When NaScS2 (sodium scandium sulfide) in R-3m (+3% [11-20] uniaxial strain) is calculated with optPBE-vdW, the calculated smallest valence-to-conduction band gap at the same k-point is 2.257 eV.

We ran ωB97X on H2Ca2O3 in P-3m1 and found that its calculated smallest valence-to-conduction band gap at the same k-point is 10.41 eV and its optical transition energy (median) is 16.96 eV.

When Sn3Pb5O8 in I4mm is calculated with rSCAN, the calculated smallest valence-to-conduction band gap at the same k-point is 1.086 eV.

We ran LDA on Sr12Si3GeO4 in Pm (+3% [001] uniaxial strain) and found that its calculated smallest valence-to-conduction band gap at the same k-point is 0.340 eV.

We ran PBE0 on Na3Ba2SrAsSb2 in Amm2 and found that its calculated smallest valence-to-conduction band gap at the same k-point is 2.054 eV.

When HfZrTiSe6 in P312 (+1.5% biaxial strain in the (0001) plane, other dimensions held) is calculated with HSE06+D3, the calculated smallest valence-to-conduction band gap at the same k-point is 1.460 eV, the E(ε) − E(0) is 4.386 meV/atom and the mean in-plane stress σ∥ (positive = tensile) is 2.006 GPa.

We ran HSE06 on Cd3Mg3S2Se4 in P3m1 (-1% uniaxial strain along [11-20]) and found that its calculated smallest valence-to-conduction band gap at the same k-point is 2.222 eV, its hole eff. mass (directional harmonic avg.) is 0.540 m₀, its E(ε) − E(0) is 0.451 meV/atom and its σ (uniaxial, tension positive) is -0.491 GPa.

When Ti4PtS10 (titanium platinum sulfide) in C2/m ((001) in-plane biaxial strain of +3%) is calculated with rev-vdW-DF2 (remark: doubtful: the gap is so narrow that the bands may be crossed or inverted), the calculated smallest valence-to-conduction band gap at the same k-point is 0.238 eV.

When NaLiNb2Te4 in P-3m1 (on the lattice of NaLiNb2Se4) is calculated with r2SCAN, the calculated smallest valence-to-conduction band gap at the same k-point is 1.400 eV.

We ran RS-DDH on CuAlC4N4 in P-43m and found that its calculated smallest valence-to-conduction band gap at the same k-point is 6.096 eV.

We ran PBEsol on SrAlGeH in P3m1 ((10-10) in-plane biaxial strain of +2%, no out-of-plane cell relaxation) and found that its calculated smallest valence-to-conduction band gap at the same k-point is 1.172 eV.

We ran GW (G₀W₀@HSE06) on C18H10Cl2O2S2 in P-1 (P = 0.5 GPa) and found that its calculated smallest valence-to-conduction band gap at the same k-point is 3.248 eV. In the lab, C18H10Cl2O2S2 (P-1) at ambient pressure shows an optical gap of 2.08 eV (295 K, optical spectroscopy).

We ran r2SCAN-L on Anh-B (Mg14Si5O24) ((001) in-plane biaxial strain of +2%) and found that its calculated smallest valence-to-conduction band gap at the same k-point is 5.099 eV.

When Ga3AlP2SbAs in P1 (P = 2 GPa) is calculated with HSE06, the calculated smallest valence-to-conduction band gap at the same k-point is 1.099 eV.

When Pb2Zn2SeTe3 in P-4m2 is calculated with HSE06, the calculated smallest valence-to-conduction band gap at the same k-point is 1.405 eV and the optical transition energy (median) is 3.994 eV.

When krypton in Im-3m (P = 2 GPa) is calculated with HISS, the calculated smallest valence-to-conduction band gap at the same k-point is 9.468 eV. Experimentally, Kr (solid, Fm-3m) at ambient pressure has a band gap of 11.6 eV (single crystal).

When Hg2Zn3S5 (mercury zinc sulfide) in R3m (uniaxial [1-100] strain of -3%, laterally clamped) is calculated with HSE06, the calculated smallest valence-to-conduction band gap at the same k-point is 1.601 eV, the E(ε) − E(0) is 6.582 meV/atom and the σ (uniaxial, tension positive) is -3.023 GPa.

We ran vdW-DF-C09 on SnGeSTe in Pm (-1.5% [010] uniaxial strain) and found that its calculated smallest valence-to-conduction band gap at the same k-point is 0.751 eV.

When Ge5SnS5Se in P3m1 is calculated with r2SCAN (remark: doubtful: the k-points may have missed a band edge, or a crossing of bands), the calculated smallest valence-to-conduction band gap at the same k-point is 0.275 eV.

We ran HSE06 on HgAl4As4S in R3m (at the lattice parameters of HgGa4As4S) and found that its calculated smallest valence-to-conduction band gap at the same k-point is 2.042 eV.

When Y3ScO6 in R-3 (at 8 GPa) is calculated with DD-RSH-CAM, the calculated smallest valence-to-conduction band gap at the same k-point is 7.734 eV.

We ran r2SCAN on calcium metaborate in I4/m and found that its calculated smallest valence-to-conduction band gap at the same k-point is 6.246 eV.

When dilead molybdate in I4mm is calculated with QSGW, the calculated smallest valence-to-conduction band gap at the same k-point is 4.758 eV.

We ran PBEsol on strontium lanthanum gallate in I4mm and found that its calculated smallest valence-to-conduction band gap at the same k-point is 3.487 eV.

When SrTlO6Cl in P312 is calculated with DD-r2SCANH, the calculated smallest valence-to-conduction band gap at the same k-point is 3.628 eV.

We ran vdW-DF-C09 on In2Ga2SSe3 in Pm and found that its calculated smallest valence-to-conduction band gap at the same k-point is 0.776 eV.

When red lead in Pbam ((001) in-plane biaxial strain of +1%) is calculated with HSE12s, the calculated smallest valence-to-conduction band gap at the same k-point is 2.757 eV and the hole eff. mass (directional harmonic avg.) is 0.705 m₀.

When ZrTiSSe3 in Pm (+0.5% [001] uniaxial strain) is calculated with HSE12s, the calculated smallest valence-to-conduction band gap at the same k-point is 0.829 eV.

When beta-gallium(II) sulfide (P = 1 GPa) is calculated with rev-vdW-DF2, the calculated smallest valence-to-conduction band gap at the same k-point is 1.405 eV. Experimentally, GaS (P63/mmc) at ambient pressure has a smallest direct gap of 2.79 eV (powder, diffuse reflectance).

We ran GW (G₀W₀@r2SCAN) on Sc2S2Te in Immm ((001) in-plane biaxial strain of +1.5%) and found that its calculated smallest valence-to-conduction band gap at the same k-point is 2.547 eV.

When Pb2CdHgSe4 (lead cadmium mercury selenide) in P3m1 is calculated with PBEsol, the calculated smallest valence-to-conduction band gap at the same k-point is 0.535 eV.

When Ba2Sc2O5 (barium scandium oxide) in C2/m is calculated with HSE06, the calculated smallest valence-to-conduction band gap at the same k-point is 5.419 eV.